Relaxed structures from a DFT study of Ti on C's site in C (Fd-3m)

They can include metastable forms, forms that only their symmetry keeps from distorting, and reference structures, such as a clean host or a free molecule. Many lattices were held, and may come from another functional.

A supercell with the defect (63 C and 1 Ti atoms, charge -1, net moment 1 μB), relaxed in r2SCAN:
64
Lattice="0 0 7.1222 0 -7.1222 0 7.1222 0 0" pbc="T T T"
Ti 0.444 -6.678 0.444
C 4.005 -6.677 0.445
C 2.263 -4.864 0.42
C 0.444 -3.116 0.445
C 4.005 -3.116 0.445
C 5.748 -1.368 0.42
C 5.748 -4.864 0.47
C 2.263 -1.368 0.47
C 3.12 -5.788 1.334
C 1.332 -4.007 1.33
C 4.87 -3.982 1.328
C 3.141 -2.25 1.328
C 6.678 -2.225 1.33
C 4.89 -0.444 1.334
C 6.497 -5.617 1.505
C 1.514 -0.615 1.505
C 0.422 -4.872 2.25
C 3.998 -4.895 2.228
C 2.225 -3.123 2.226
C 5.785 -3.109 2.226
C 0.466 -1.359 2.25
C 4.013 -1.337 2.228
C 2.263 -6.702 2.259
C 5.748 -6.652 2.259
C 1.332 -5.792 3.115
C 4.87 -5.794 3.141
C 3.111 -4.009 3.114
C 6.684 -3.986 3.136
C 1.326 -2.246 3.136
C 4.899 -2.223 3.114
C 3.141 -0.438 3.141
C 6.678 -0.44 3.115
C 0.444 -6.677 4.006
C 4.005 -6.677 4.006
C 2.225 -4.897 3.999
C 5.785 -4.897 4.013
C 0.444 -3.116 4.006
C 4.005 -3.116 4.006
C 2.225 -1.335 4.013
C 5.785 -1.335 3.999
C 3.141 -5.794 4.872
C 6.678 -5.792 4.897
C 1.326 -3.986 4.876
C 4.899 -4.009 4.899
C 3.111 -2.223 4.899
C 6.684 -2.246 4.876
C 1.332 -0.44 4.897
C 4.869 -0.438 4.872
C 2.263 -6.652 5.754
C 5.748 -6.702 5.754
C 0.466 -4.872 5.763
C 4.013 -4.895 5.785
C 2.225 -3.109 5.787
C 5.785 -3.123 5.787
C 0.422 -1.36 5.763
C 3.998 -1.337 5.785
C 1.514 -5.617 6.508
C 6.496 -0.615 6.507
C 4.89 -5.788 6.678
C 3.141 -3.982 6.684
C 6.678 -4.007 6.683
C 4.869 -2.251 6.684
C 1.332 -2.225 6.683
C 3.12 -0.444 6.678

A supercell with the defect (215 C and 1 Ti atoms, charge -1, net moment 1 μB), relaxed in r2SCAN:
216
Lattice="0 0 10.6834 0 -10.6834 0 10.6834 0 0" pbc="T T T"
Ti 0.454 -10.236 0.448
C 4.015 -10.238 0.445
C 7.559 -10.238 0.445
C 5.787 -8.455 0.445
C 2.272 -8.419 0.419
C 0.445 -6.676 0.445
C 4.026 -6.658 0.442
C 7.547 -6.658 0.448
C 2.227 -4.897 0.445
C 5.787 -4.897 0.445
C 9.346 -4.897 0.445
C 0.445 -3.118 0.445
C 4.027 -3.136 0.448
C 7.548 -3.135 0.442
C 9.302 -1.374 0.421
C 5.787 -1.339 0.445
C 9.3 -8.419 0.471
C 2.274 -1.376 0.471
C 3.129 -9.349 1.334
C 6.671 -9.345 1.338
C 1.334 -7.564 1.329
C 4.9 -7.562 1.336
C 8.418 -7.531 1.333
C 3.12 -5.784 1.336
C 6.668 -5.778 1.335
C 10.236 -5.784 1.337
C 1.337 -4.009 1.337
C 4.905 -4.016 1.335
C 8.453 -4.009 1.336
C 3.156 -2.262 1.333
C 6.673 -2.231 1.336
C 10.239 -2.229 1.33
C 4.902 -0.448 1.338
C 8.443 -0.444 1.335
C 10.05 -9.175 1.508
C 1.523 -0.623 1.511
C 5.787 -10.238 2.229
C 4.01 -8.458 2.225
C 7.55 -8.45 2.233
C 2.225 -6.678 2.224
C 5.785 -6.674 2.228
C 9.34 -6.664 2.231
C 0.445 -4.897 2.227
C 4.009 -4.899 2.228
C 7.565 -4.895 2.228
C 2.233 -3.13 2.232
C 5.789 -3.12 2.228
C 9.348 -3.116 2.224
C 4.024 -1.344 2.233
C 7.563 -1.336 2.226
C 2.272 -10.264 2.265
C 9.3 -10.213 2.265
C 0.42 -8.429 2.255
C 0.468 -1.366 2.255
C 1.334 -9.354 3.119
C 4.9 -9.347 3.121
C 3.115 -7.569 3.114
C 6.67 -7.563 3.12
C 10.241 -7.538 3.146
C 1.336 -5.785 3.119
C 4.895 -5.787 3.117
C 8.454 -5.781 3.12
C 3.119 -4.012 3.12
C 6.678 -4.006 3.117
C 10.238 -4.008 3.119
C 1.332 -2.256 3.147
C 4.903 -2.23 3.121
C 8.458 -2.224 3.114
C 6.673 -0.446 3.122
C 10.239 -0.44 3.119
C 8.418 -9.35 3.152
C 3.155 -0.443 3.152
C 0.445 -10.239 4.007
C 4.026 -10.242 4.026
C 7.547 -10.235 4.026
C 2.225 -8.46 4.006
C 5.785 -8.455 4.01
C 9.34 -8.452 4.019
C 0.442 -6.662 4.022
C 4.005 -6.678 4.005
C 7.565 -6.675 4.008
C 2.228 -4.899 4.008
C 5.787 -4.897 4.007
C 9.346 -4.895 4.009
C 0.448 -3.132 4.022
C 4.008 -3.118 4.008
C 7.568 -3.116 4.006
C 2.233 -1.342 4.019
C 5.789 -1.338 4.01
C 9.348 -1.334 4.006
C 3.12 -9.348 4.899
C 6.668 -9.348 4.905
C 10.236 -9.346 4.899
C 1.336 -7.564 4.898
C 4.895 -7.566 4.896
C 8.454 -7.564 4.902
C 3.116 -5.788 4.896
C 6.676 -5.786 4.897
C 10.238 -5.78 4.904
C 1.335 -4.013 4.904
C 4.897 -4.007 4.898
C 8.457 -4.006 4.896
C 3.119 -2.229 4.902
C 6.678 -2.227 4.896
C 10.238 -2.229 4.899
C 1.337 -0.447 4.899
C 4.905 -0.445 4.906
C 8.453 -0.445 4.9
C 2.227 -10.238 5.787
C 5.787 -10.238 5.787
C 9.346 -10.238 5.787
C 0.445 -8.457 5.787
C 4.009 -8.456 5.784
C 7.565 -8.456 5.789
C 2.228 -6.675 5.784
C 5.787 -6.676 5.787
C 9.346 -6.675 5.789
C 0.445 -4.897 5.787
C 4.007 -4.897 5.787
C 7.567 -4.897 5.787
C 2.228 -3.118 5.789
C 5.787 -3.117 5.787
C 9.346 -3.118 5.785
C 0.445 -1.337 5.787
C 4.009 -1.338 5.789
C 7.565 -1.338 5.785
C 1.337 -9.346 6.674
C 4.905 -9.348 6.668
C 8.453 -9.348 6.674
C 3.119 -7.564 6.671
C 6.678 -7.566 6.677
C 10.238 -7.564 6.675
C 1.335 -5.779 6.67
C 4.897 -5.786 6.676
C 8.457 -5.787 6.678
C 3.117 -4.005 6.678
C 6.676 -4.007 6.676
C 10.238 -4.013 6.67
C 1.336 -2.228 6.675
C 4.895 -2.227 6.678
C 8.454 -2.229 6.672
C 3.12 -0.445 6.674
C 6.668 -0.445 6.668
C 10.236 -0.447 6.675
C 4.027 -10.235 7.547
C 7.548 -10.241 7.548
C 0.445 -10.238 7.566
C 2.233 -8.452 7.554
C 5.789 -8.455 7.563
C 9.348 -8.459 7.567
C 0.448 -6.661 7.551
C 4.008 -6.675 7.565
C 7.568 -6.678 7.568
C 2.228 -4.894 7.565
C 5.787 -4.897 7.566
C 9.346 -4.899 7.565
C 0.442 -3.131 7.552
C 4.006 -3.116 7.568
C 7.566 -3.118 7.565
C 2.225 -1.334 7.567
C 5.785 -1.338 7.563
C 9.341 -1.341 7.555
C 3.156 -9.35 8.421
C 1.332 -7.537 8.427
C 10.241 -2.255 8.429
C 8.418 -0.442 8.422
C 10.239 -9.353 8.455
C 6.673 -9.347 8.452
C 4.903 -7.563 8.453
C 8.458 -7.569 8.459
C 3.119 -5.781 8.454
C 6.678 -5.787 8.456
C 10.238 -5.785 8.455
C 1.336 -4.008 8.455
C 4.895 -4.006 8.457
C 8.454 -4.011 8.454
C 3.115 -2.224 8.459
C 6.671 -2.23 8.453
C 1.334 -0.439 8.454
C 4.901 -0.446 8.452
C 9.302 -10.263 9.31
C 2.274 -10.212 9.307
C 5.787 -10.238 9.345
C 7.563 -8.458 9.348
C 0.468 -8.428 9.317
C 4.024 -8.45 9.34
C 2.233 -6.664 9.342
C 5.789 -6.673 9.345
C 9.348 -6.677 9.349
C 0.445 -4.897 9.347
C 4.009 -4.895 9.346
C 7.565 -4.899 9.346
C 2.225 -3.116 9.35
C 5.785 -3.12 9.345
C 9.341 -3.129 9.343
C 0.422 -1.364 9.32
C 4.01 -1.336 9.348
C 7.551 -1.343 9.34
C 1.523 -9.172 10.06
C 10.052 -0.615 10.068
C 4.902 -9.345 10.235
C 8.443 -9.348 10.239
C 6.673 -7.562 10.238
C 10.239 -7.564 10.244
C 3.155 -7.531 10.241
C 1.337 -5.784 10.236
C 4.905 -5.778 10.238
C 8.453 -5.784 10.238
C 3.12 -4.009 10.238
C 6.668 -4.015 10.239
C 10.236 -4.009 10.237
C 8.418 -2.261 10.241
C 1.334 -2.229 10.245
C 4.901 -2.231 10.238
C 3.13 -0.444 10.24
C 6.672 -0.448 10.236

A supercell with the defect (63 C and 1 Ti atoms, charge -1, net moment 1 μB), relaxed in HSE06 with r2SCAN's correction to the forces for the k-mesh:
64
Lattice="0 0 7.0868 0 -7.0868 0 7.0868 0 0" pbc="T T T"
Ti 0.443 -6.655 0.433
C 3.987 -6.644 0.442
C 2.255 -4.838 0.42
C 0.444 -3.101 0.442
C 3.987 -3.101 0.443
C 5.718 -1.365 0.42
C 5.721 -4.839 0.465
C 2.255 -1.363 0.465
C 3.105 -5.758 1.329
C 1.327 -3.986 1.325
C 4.846 -3.961 1.323
C 3.125 -2.238 1.323
C 6.645 -2.213 1.324
C 4.866 -0.441 1.329
C 6.466 -5.59 1.497
C 1.51 -0.611 1.501
C 2.255 -6.667 2.249
C 5.721 -6.622 2.248
C 3.982 -4.871 2.216
C 0.425 -4.848 2.238
C 2.216 -3.107 2.214
C 5.759 -3.095 2.214
C 0.464 -1.354 2.24
C 3.994 -1.331 2.216
C 1.327 -5.762 3.101
C 4.846 -5.764 3.126
C 3.096 -3.987 3.099
C 6.651 -3.966 3.121
C 1.32 -2.234 3.122
C 4.875 -2.212 3.099
C 3.125 -0.436 3.126
C 6.645 -0.437 3.101
C 0.444 -6.644 3.986
C 3.987 -6.644 3.985
C 2.216 -4.873 3.98
C 5.759 -4.873 3.992
C 0.443 -3.102 3.985
C 3.987 -3.101 3.986
C 2.216 -1.329 3.992
C 5.758 -1.329 3.979
C 3.125 -5.764 4.848
C 4.845 -0.436 4.847
C 6.645 -5.762 4.874
C 1.32 -3.965 4.853
C 4.875 -3.988 4.875
C 3.096 -2.212 4.875
C 6.651 -2.235 4.852
C 1.326 -0.437 4.874
C 5.718 -6.667 5.722
C 2.255 -6.621 5.724
C 0.464 -4.847 5.732
C 0.423 -1.356 5.731
C 3.994 -4.87 5.755
C 2.216 -3.095 5.758
C 5.758 -3.108 5.757
C 3.98 -1.332 5.755
C 1.51 -5.586 6.476
C 6.457 -0.617 6.47
C 4.866 -5.758 6.646
C 6.645 -3.986 6.65
C 3.105 -0.441 6.646
C 3.125 -3.96 6.651
C 1.326 -2.213 6.65
C 4.845 -2.239 6.651

A supercell with the defect (63 C and 1 Ti atoms, charge -1, net moment 1 μB), relaxed in PBEsol with r2SCAN's correction to the forces for the k-mesh:
64
Lattice="0 0 7.1099 0 -7.1099 0 7.1099 0 0" pbc="T T T"
Ti 0.451 -6.664 0.448
C 4 -6.667 0.443
C 2.261 -4.856 0.422
C 0.445 -3.112 0.443
C 4 -3.112 0.444
C 5.74 -1.366 0.423
C 5.739 -4.857 0.464
C 2.261 -1.367 0.465
C 3.115 -5.777 1.333
C 1.33 -3.999 1.328
C 4.861 -3.974 1.327
C 3.136 -2.246 1.328
C 6.666 -2.22 1.329
C 4.881 -0.443 1.333
C 6.483 -5.606 1.504
C 1.514 -0.617 1.506
C 0.426 -4.865 2.244
C 3.993 -4.887 2.223
C 2.223 -3.118 2.221
C 5.777 -3.106 2.221
C 0.463 -1.359 2.245
C 4.007 -1.336 2.223
C 2.261 -6.688 2.254
C 5.739 -6.646 2.253
C 1.33 -5.781 3.11
C 4.861 -5.782 3.136
C 3.106 -4.001 3.109
C 6.672 -3.979 3.131
C 1.325 -2.241 3.132
C 4.891 -2.219 3.11
C 3.136 -0.438 3.136
C 6.666 -0.439 3.111
C 0.445 -6.667 3.998
C 4 -6.666 3.998
C 2.223 -4.889 3.992
C 5.777 -4.889 4.004
C 0.445 -3.111 3.999
C 4 -3.112 3.998
C 2.223 -1.334 4.005
C 5.777 -1.334 3.992
C 3.136 -5.782 4.864
C 6.666 -5.781 4.89
C 1.325 -3.978 4.869
C 4.891 -4 4.891
C 3.106 -2.219 4.891
C 6.672 -2.24 4.87
C 1.33 -0.438 4.89
C 4.861 -0.438 4.865
C 5.74 -6.687 5.744
C 2.261 -6.645 5.743
C 0.463 -4.865 5.751
C 4.006 -4.887 5.773
C 2.223 -3.105 5.776
C 5.777 -3.117 5.776
C 0.426 -1.357 5.753
C 3.994 -1.336 5.774
C 1.514 -5.604 6.494
C 6.485 -0.611 6.499
C 4.881 -5.777 6.667
C 3.136 -3.974 6.672
C 6.666 -3.999 6.671
C 1.33 -2.22 6.672
C 4.861 -2.245 6.672
C 3.115 -0.443 6.667
